DFT results

* WK2O4 (C2/m, monoclinic): r2SCAN meta-GGA volume 18.3 Å3/atom [experimental value: volume = 18.36 Å³/atom (diffraction)]
* Ta4SiC3 (P6_3/mmc, hexagonal): DFT (PBE) volume 12.5 Å3/atom
* NiVGe (Pnma, orthorhombic): r2SCAN meta-GGA volume 13.2 Å3/atom
* Ti5Sb3Se (P6_3/mcm, hexagonal): r2SCAN meta-GGA volume 18.4 Å3/atom
* Pd3BaAs2Te2 (R-3m, rhombohedral): r2SCAN+rVV10 volume 26.6 Å3/atom
* ZrBeN2 (P2_1/c, monoclinic): r2SCAN meta-GGA volume 10.0 Å3/atom
* Cs3CoFeO5 (Pm): r2SCAN+U volume 21.8 Å3/atom
* ordered K0.5Na0.5VO3 (C2/c, monoclinic): r2SCAN+U volume 16.4 Å3/atom [experimental value: volume = 15.07 Å³/atom (296 K, diffraction)]
* Br2·H2O (C2/c): r2SCAN+rVV10 volume 17.8 Å3/atom
* Al2InSb3 (Imm2, orthorhombic): r2SCAN+rVV10 volume 30.8 Å3/atom
* ZrRhTlS4 (C2/c, monoclinic): r2SCAN+rVV10 volume 21.6 Å3/atom
* PtYb (Pm-3m, cubic): r2SCAN meta-GGA volume 20.4 Å3/atom [experimental value: PtYb (Pnma): volume = 20.63 Å³/atom (diffraction)]
* Ni2Sc2GeTe (R-3m, rhombohedral): r2SCAN meta-GGA volume 17.8 Å3/atom
* La12Ni3Zn4 (R3): r2SCAN+rVV10 volume 28.0 Å3/atom
* ReTlO4 (I4_1/amd, tetragonal): r2SCAN meta-GGA volume 20.9 Å3/atom [experimental value: ReTlO4 (P21/c): volume = 18.22 Å³/atom (diffraction)]
* spinel Co3Se4: r2SCAN meta-GGA volume 17.8 Å3/atom [experimental value: Co3Se4 (C2/m): volume = 16.29 Å³/atom (diffraction)]
* VKCl3 (Pnma, orthorhombic): r2SCAN+U+rVV10 volume 24.4 Å3/atom
* NbZrTe (P4/nmm, tetragonal): r2SCAN+D4 volume 23.7 Å3/atom
* Y5Si3Te12 (P2/m): r2SCAN+rVV10 volume 33.8 Å3/atom
* YBi2O4Cl (P4/mmm): r2SCAN+rVV10 volume 16.4 Å3/atom [experimental value: volume = 16.46 Å³/atom (diffraction)]
* CsMo2I2Br5 (I-42d): r2SCAN+U+rVV10 volume 33.0 Å3/atom
* ordered Ta0.5Nb0.5ON (Pc, monoclinic): r2SCANh volume 10.6 Å3/atom
* Sr4FeOS4 (Cmc21): r2SCAN meta-GGA volume 24.2 Å3/atom
* Rh2B3 (C2/m, monoclinic), treated as non-magnetic: r2SCAN meta-GGA volume 9.7 Å3/atom